Q: What does HSE06@PBE give for neutral In on the Al site (site 3 of 3) in InGa2Al3N6 (Cm, monoclinic) (36-atom cell)?
A: The calculated widest gap in the density of states around EF is 3.009 eV and the calculated HOMO-LUMO energy gap ΔEHL is 3.009 eV.

Q: What does DFT (PBE) give for a substitutional Li impurity at the Ni site (site 5 of 6) in Mn2FeCo3Ni6 (Pmm2, orthorhombic) (8.33% Li)?
A: The density of states N(E) averaged over approximately EF ± 0.4 eV is 1.086 states/eV per atom, the spin polarization near the Fermi level is -18.57 %, the total spin moment per cell is 32.65 μ_B and the largest single-site spin moment (m_max) is 3.052 μ_B.

Q: What does DFT-LDA give for a substitutional Al impurity at the Zn site in Li2CdZnP2 (R3m, rhombohedral) (under +2% of biaxial strain in the (0001) plane ({111} on the underlying cubic axes), 1 in 4) (remark: doubtful)?
A: The substitution energy is 0.52 eV.

Q: What does DFT (PBEsol) give for the Sc2O3 (11-20) surface (R-3, rhombohedral) (10.7 Å film)?
A: The surface energy σ is 1.41 J m-2.

Task: estimate the r2SCAN meta-GGA result for a substitutional Fe impurity at the Si site (site 2 of 2) in GeSi3O8 (Immm, orthorhombic) (1 in 9).
Answer: calculated widest gap in the density of states around EF 0.964 eV and calculated HOMO-LUMO energy gap ΔEHL 0.964 eV

Q: What does DFT (PBEsol) give for the In2Ga (001) surface (I4/mmm, tetragonal) (18.9 Å film)?
A: The nearest-neighbor distance averaged over all atoms is 3.061 Å, the film thickness (nucleus to nucleus) is 17.08 Å and the shortest interatomic distance is 3.049 Å.

Q: What does DFT (PBE) give for Cs2MgTiBr6 (P-3m1)?
A: The largest single-site spin moment (m_max) is 1.535 μ_B.

Task: estimate the r2SCAN meta-GGA result for the HfN (10-10) surface (P63/mmc, hexagonal) (10.9 Å film) (remark: doubtful: it includes the strain energy of another functional's geometry).
Answer: surface energy σ 2.29 J m-2

Q: What does DFT (PBEsol) give for a substitutional Sn impurity at the Zr site (site 1 of 2) in HfNbZr2Ti2N6 (Pm, monoclinic) (1 in 4)?
A: The substitution energy is 6.33 eV.

Task: estimate the DFT (PBEsol) result for a substitutional Ni impurity at the Cu site in delafossite LaCuO2 (1 in 8).
Answer: a-axis length 3.824 Å, unit-cell parameter c 16.74 Å, average distance from the dopant site to its 2 nearest neighbors 1.760 Å and relative variation of the volume per atom -0.102 %

Q: What does DFT (PBE) give for Ni3Fe (I4/mmm, tetragonal)?
A: The density of states N(E) averaged over approximately EF ± 0.4 eV is 0.974 states/eV per atom, the spin polarization near the Fermi level is -57.96 % and the largest single-site spin moment (m_max) is 2.842 μ_B.
Experimentally, Ni3Fe (Pm-3m) has an ordered moment of 2.75 μB (for Fe, neutron diffraction).

Task: estimate the RPBE result for a neutral Ge vacancy (site 4 of 5) in Ge5Si3 (P3m1, trigonal) (32-atom cell, Ge-rich) (remark: doubtful: it includes the strain energy of another functional's geometry).
Answer: energy of formation 1.50 eV

Q: What does DFT (PBEsol) give for a substitutional In impurity at the Si site in willemite-II Si3N4 (8.33% In)?
A: The total spin moment per cell is 0.999 μ_B and the largest single-site spin moment (m_max) is 0.079 μ_B.

Q: What does PET-OMAD-S (machine-learned potential) give for pyrite-type PdS2 (Pa-3)?
A: The enthalpy of formation is -0.31 eV/atom.
As measured, PdS2 (Pbca) has a formation enthalpy of -78.211 kJ/mol (298 K).

Task: estimate the DFT-LDA result for the Cd4S3Se (010) surface (Cm, monoclinic) (10.6 Å film).
Answer: electron affinity (EA) 4.74 eV

Q: What does RPBE give for the (11-20) surface of TaCu (R-3m) (6.9 Å film) (remark: doubtful)?
A: The density of states N(E) averaged over approximately EF ± 0.2 eV is 0.813 states/eV per atom.

Q: What does optB88-vdW give for In3YN4 (P21/m, monoclinic) (remark: doubtful: it includes the strain energy of another functional's geometry)?
A: The enthalpy of formation is -0.54 eV/atom.

Task: estimate the DFT (PBEsol) result for the (10-10) surface of ZrV2N3 (P-3m1) (7.8 Å film).
Answer: surface energy σ 2.16 J m-2

Task: estimate the MACE-MPA-0 (machine-learned potential) result for MgZn3S2Se2 (P3m1, trigonal).
Answer: V/N 22.8 Å3/atom

Q: What does DFT (PBEsol) give for C substituting for N (next to 4 Sc and 2 Y) in YSc3AlN5 (Cm) (1 in 15)?
A: The substitution energy is 4.25 eV.

Task: estimate the DFT-LDA result for MoSiC2 (P3m1).
Answer: density of states N(E) averaged over approximately EF ± 0.4 eV 0.345 states/eV per atom

Q: What does HSEsol give for a (11-20)-cut slab of PdAu (about 8 Å thick, with Ag for the outermost Au)?
A: The work function is 4.74 eV.

Task: estimate the DFT-LDA result for TaMoS2Se2 (P3m1, trigonal) (remark: doubtful).
Answer: density of states N(E) averaged over approximately EF ± 0.4 eV 0.360 states/eV per atom

Task: estimate the CHGNet 0.3.0 (machine-learned potential) result for the wurtzite ZnSe (10-10) surface (P63mc, hexagonal) (3.5 Å film).
Answer: surface energy σ 0.18 J m-2
In experiments on ZnSe (F-43m), the surface energy is 0.6 J/m² ((110) face, fracture energy, fracture experiments).

Task: estimate the DFT (PBE) result for the SbGa2P2As (100) surface (Imm2, orthorhombic) (7.8 Å film).
Answer: calculated band gap 0.00 eV

Q: What does WC give for a neutral O vacancy (site 1 of 2) in LuSi2TaO8 (I-4, tetragonal) (24-atom cell, from the pure elements) (remark: doubtful: it includes the strain energy of another functional's geometry)?
A: The energy of formation is 5.56 eV.

Q: What does DFT (PBE) give for the (110) surface of LiCuO (I4/mmm) (12.0 Å film)?
A: The surface energy σ is 0.31 J m-2.

Task: estimate the PET-OMat-S (machine-learned potential) result for the rhombohedral Sb (0001) surface (R-3m, rhombohedral) (3.7 Å film).
Answer: surface energy σ 0.16 J m-2

Q: What does WC give for a neutral Au vacancy in AuSn (Cmcm, orthorhombic) (under -1.5% of biaxial strain in the (11-20) plane, 32-atom cell)?
A: The density of states N(E) averaged over approximately EF ± 0.4 eV is 0.366 states/eV per atom.

Q: What does DFT (PBE) give for the RuCoAl (100) surface (I4mm, tetragonal) (7.1 Å film)?
A: The density of states N(E) averaged over approximately EF ± 0.2 eV is 0.933 states/eV per atom, the spin polarization near the Fermi level is -17.03 % and the largest single-site spin moment (m_max) is 1.502 μ_B.

Q: What does WC give for the (11-20) surface of IrPtAl3 (P3m1) (4.2 Å film)?
A: The density of states N(E) averaged over approximately EF ± 0.2 eV is 0.734 states/eV per atom.

Task: estimate the WC result for the (110) surface of BaCaSi4 (C2221) (6.5 Å film) (remark: doubtful: it includes the strain energy of another functional's geometry).
Answer: surface energy σ 0.80 J m-2